{"formula": "Mn₄Fe₂PtNi₃", "sg": "No. 99", "xc": "rMS-RPBEl", "total magnetic moment per atom [μB per atom]": 1.5}
{"formula": "Ga2SiGeO6", "sg": "P31m", "case": "at 3 GPa", "xc": "mBEEF", "conduction-band effective mass [mₑ]": 0.34}
{"formula": "post-perovskite Fe₂O₃", "case": "(010) biaxial strain, ε = -1.2%", "xc": "rigid-ion Morse (force field)", "strain energy per atom [meV atom⁻¹]": 3.857, "average in-plane stress (σ_xx + σ_yy)/2 (tensile > 0) [GPa]": -5.845}
{"formula": "AgRh2CoAl4", "sg": "R-3m", "xc": "DFT-HSE06", "calculated VBM–CBM gap [eV]": 0.0}
{"formula": "Cu₂MgSiSSe₃", "sg": "No. 8", "xc": "LMBJ", "conduction-band effective mass [mₑ]": 0.26}
{"formula": "In2Ga3P5", "sg": "Imm2", "case": "+1.6% biaxial strain in the (100) plane", "lab value": "Ga0.6In0.4P (alloy, F-43m): band gap = 1.85 eV (approximate, 30-35 nm film made by In ion implantation into GaP(111) and annealing)", "xc": "DD-RSH-CAM", "calculated VBM–CBM gap [eV]": 1.6}
{"formula": "Sc₂Cu₂Al₂InSn", "sg": "No. 65", "xc": "PET-MAD-S 1.6 (machine-learned potential)", "Hill shear modulus [GPa]": 51.19, "Young's modulus (Voigt–Reuss–Hill average) [GPa]": 127.8, "VRH Poisson's ratio": 0.248, "longitudinal sound velocity v_l (polycrystalline) [km/s]": 5.093, "v_t (polycrystal) [km/s]": 2.947, "θ_D from the mean sound velocity [K]": 373.2}
{"formula": "MgPd5Cd2", "sg": "I4/mmm", "xc": "HISS", "calculated VBM–CBM gap [eV]": 0.0}
{"formula": "orthorhombic MgSiN₂", "sg": "No. 33", "case": "at a pressure of 4 GPa", "lab value": "MgSiN2 (Pna21): smallest direct gap = 6.35 eV (film, optical transmittance)", "xc": "MN15", "calculated smallest direct gap [eV]": 7.939, "median optical transition energy [eV]": 12.80}
{"formula": "Fe₃Ga", "sg": "No. 223", "xc": "r2SCAN+rVV10", "calculated VBM–CBM gap [eV]": 0.0}
{"formula": "Lu₂CCl₂", "sg": "No. 166", "case": "+2% [1-100] uniaxial strain", "xc": "revPBE0", "calculated VBM–CBM gap [eV]": 2.5}
{"formula": "Y₆As₂P₃Te", "sg": "No. 12", "case": "at the lattice parameters of La₆As₂P₃Te", "xc": "DFT-r2SCAN", "θ_D from the mean sound velocity [K]": 300.7}
{"formula": "MoF₆", "sg": "No. 162", "case": "at a pressure of 0.5 GPa", "lab value": "MoF6 (Pnma) at ambient pressure: volume = 14.84 Å³/atom (diffraction)", "xc": "HSE06+D3", "average volume per atom [Å3/atom]": 14}
{"formula": "Nb₃CrAl₂C₂", "sg": "No. 156", "xc": "vdW-DF", "calculated VBM–CBM gap [eV]": 0.0}
{"formula": "Nb8In", "sg": "I4/mmm", "xc": "DFT-r2SCAN", "electronic density of states near the Fermi level (within about 0.2 eV) [states/eV per atom]": 1.025, "Hill shear modulus [GPa]": 37.38, "Young's modulus (Voigt–Reuss–Hill average) [GPa]": 104.2, "elastic stiffness constant C11 [GPa]": 197.9, "elastic stiffness constant C12 [GPa]": 163.1, "elastic stiffness constant C13 [GPa]": 126.5}
{"formula": "FeB", "sg": "No. 62", "case": "ferromagnetic (010) planes stacked antiferromagnetically", "xc": "DFT-r2SCAN", "remark": "doubtful: it includes the strain energy of another functional's geometry", "relative energy vs. the run started from ferromagnetic order [meV per Fe atom]": 64.68}